Simulation summary

Compound & Space group & System & Functional & Remark & Result & expt. \\
\hline
Li4AgBr5 & I4/mmm & - & vdW-DF-cx & - & calculated band gap 1.88 eV & - \\
Ba$_{2}$TiSnO$_{6}$ & P4/mmm & (001)-plane biaxial strain: +2%, cell clamped out of plane & PBEsol & - & energy relative to the unstrained cell 12.17 meV/atom; mean in-plane stress, positive in tension 6.917 GPa & - \\
Al$_{3}$P$_{2}$As & P3m1 & - & PBE+D3(BJ) & doubtful: it includes the strain energy of another functional's geometry & energy of formation -0.52 eV per atom & - \\
RbCuTiN$_{2}$ & P$\bar{4}$m2 & (110)-plane biaxial strain: +1.6%, cell clamped out of plane & PBEsol & - & calculated band gap 0.65 eV & - \\
VAsBr & - & sheet & PBE & - & net moment 0.16 μB per atom & - \\
ilmenite-type MgSiO$_{3}$ & - & - & PBE & - & mean electron mass 0.38 electron masses & - \\
BaLuO$_{2}$I & Cmcm & with the lattice vectors of BaBiO$_{2}$I & PBEsol & without LO-TO splitting & top optical phonon 585 cm⁻¹ & - \\
YLuScAlO$_{6}$ & R3 & with the lattice vectors of LuInScAlO$_{6}$ & WC & - & hole mass (harmonic mean over directions) 1.880 m_e & - \\
CuSn$_{3}$O$_{4}$ & P4mm & (001) in-plane biaxial strain of -1% & rev-vdW-DF2 & - & density of states within about 0.2 eV of the Fermi level 0.207 states/eV per atom; energy relative to the unstrained cell 2.125 meV/atom; mean in-plane stress, positive in tension -1.975 GPa & - \\
SnGeSb2Te5 & R3m & -3.6% biaxial strain in the (0001) plane & rev-vdW-DF2 & - & energy relative to the unstrained cell 18.29 meV/atom; mean in-plane stress, positive in tension -2.460 GPa & - \\
ZrCoAuIn & P4mm & - & PBEsol & - & density of states within about 0.2 eV of the Fermi level 0.634 states/eV per atom; mean Fermi velocity 3.547 10⁵ m/s & - \\
HfGeO4 & P-4m2 & - & MACE-MPA-0 (machine-learned potential) & - & elastic constant C11 271.6 GPa; elastic constant C12 268.9 GPa; elastic constant C13 64.07 GPa; elastic constant C33 162.7 GPa; elastic constant C44 -293.9 GPa & - \\
La2NiO4 & I4/mmm & at 2 GPa & PBE & - & volume 14.3 Å³ per atom & La2NiO4 (I4/mmm) at ambient pressure: volume 13.61 Å³/atom (diffraction) \\
CdHgSSe & P3m1 & (0001)-plane biaxial strain: +2%, cell clamped out of plane & MACE-MPA-0 (machine-learned potential) & without LO-TO splitting & top optical phonon 212 cm⁻¹ & - \\
tetragonal perovskite BaTiO$_{3}$ & - & under uniaxial strain of -1% in the [100] direction & r2SCAN & doubtful & hole mass (harmonic mean over directions) 1.235 m_e & - \\
Li$_{8}$SrMgB$_{4}$O$_{12}$ & P2/m & - & PBE & - & energy of formation -2.40 eV per atom & - \\
Zn$_{2}$Sn$_{3}$O$_{8}$ & C2/m & pressurized to 3 GPa & PBE0@PBE & - & calculated band gap 4.07 eV & - \\
AuCu3-type ScIn3 & Pm-3m & - & r2SCAN+rVV10 & - & bulk modulus 67 GPa & - \\
CrOBr & - & sheet, biaxial in-plane strain ε = +3% & HSEsol & - & net moment 1.00 μB per atom & - \\
Ag$_{3}$Cu$_{2}$NiSn$_{2}$ & R3m & - & PBEsol & - & density of states within about 0.2 eV of the Fermi level 0.366 states/eV per atom & - \\
Sr2NbZrO6 & P4/mmm & - & SevenNet-l3i5 (machine-learned potential) & - & bulk modulus 155 GPa & - \\
B2 TiRu & Pm-3m & -2.4% uniaxial strain along [110] & r2SCAN & - & lowest optical phonon at the zone centre (negative if imaginary) 225.3 cm⁻¹ & - \\
Ta4NbP5 & P-6m2 & - & PET-MAD-S 1.6 (machine-learned potential) & - & energy of formation -1.03 eV per atom & - \\
WMoGe$_{2}$Si$_{2}$ & Cm & (001) in-plane biaxial strain of -2% & PET-OMat-S (machine-learned potential) & - & volume 14.0 Å³ per atom & - \\
CdZnS$_{2}$ & P$\bar{4}$m2 & - & PBE & - & lattice constant a 4.002 Å; lattice constant c 5.753 Å; density 4.361 g/cm³; mean distance to the nearest neighbour 2.424 Å & - \\
tetragonal MoSi$_{2}$ & - & - & CHGNet 0.3.0 (machine-learned potential) & - & elastic Debye temperature 362.9 K & Debye temperature 759 K (single crystal, from elastic constants, from pulse-echo elastic constants at room temperature) \\
Cs$_{2}$CuF$_{6}$ & Fm$\bar{3}$m & uniaxial ε_[111] = -3%, ε$_{⊥}$ = 0 & MACE-MPA-0 (machine-learned potential) & - & energy relative to the unstrained cell 1.537 meV/atom; uniaxial stress, positive in tension -0.601 GPa & - \\
Cs2NaBiI6 & Fm-3m & +0.75% biaxial strain in the (111) plane & HSE06@PBE & - & calculated band gap 2.95 eV & - \\
Cu$_{3}$Ni & I4/mmm & under uniaxial strain of -1% in the [100] direction & r2SCAN & - & lattice constant c 7.031 Å; density 9.284 g/cm³; mean distance to the nearest neighbour 2.494 Å; shortest distance from Cu to its first shell of neighbours 2.494 Å; longest distance from Cu to its first shell of neighbours 2.519 Å; mean transverse strain 0.427 % & - \\
Cr$_{3}$Si & Fm$\bar{3}$m & (110) in-plane biaxial strain of +3% & PBEsol & doubtful & density of states within about 0.2 eV of the Fermi level 0.839 states/eV per atom; mean Fermi velocity 2.504 10⁵ m/s; spin polarisation near the Fermi level -13.04 %; largest spin moment on one atom 0.992 μB; energy relative to the unstrained cell 21.63 meV/atom; mean in-plane stress, positive in tension 9.954 GPa & - \\
Pt$_{2}$GeSi & Pmn2$_{1}$ & - & PET-OMat-S (machine-learned potential) & - & volume 16.1 Å³ per atom & - \\
Li$_{2}$LaIn & Fm$\bar{3}$m & - & PBEsol & - & density of states within about 0.2 eV of the Fermi level 0.291 states/eV per atom; mean Fermi velocity 3.702 10⁵ m/s & - \\